Simulation summary

rev-vdW-DF2 predicts that an ultrathin sheet of WMo2S6 (+0.8% biaxial strain in its plane) has an EA of 4.3 eV.
HSE06@PBE predicts that InGaAl2Se6 [R3] (+2% uniaxial strain along [11-20]) (remark: doubtful: the step to a band edge, which was taken from another method's bands, may not hold here) has a calculated lowest direct bandgap of 1.027 eV.
Stillinger-Weber (force field) gives trigonal CdZnS2 [#156] a mean atomic volume of 22 Å3/atom.
DFT-PBEsol gives orthorhombic SiO2 [#46] a mean atomic volume of 18 Å3/atom. When SiO2 (P3221) is measured, the volume is 12.56 Å³/atom (diffraction).
DFT (LDA) predicts that tetragonal GeSb2Se2Te2 [#119] has a mean atomic volume of 27 Å3/atom.
PBE+U predicts that orthorhombic GdNi2Ga3 [#63] has a largest single-site spin moment (m_max) of 6.960 Bohr magnetons.
DFT-PBE predicts that hexagonal Li4Sr [#194] (+1.2% uniaxial strain along [0001]) has a mean atomic volume of 28 Å3/atom.
DFT-PBE predicts that a sheet of WSSe (remark: doubtful: it includes the strain energy of another functional's geometry) has an enthalpy of formation of -0.7 eV per atom.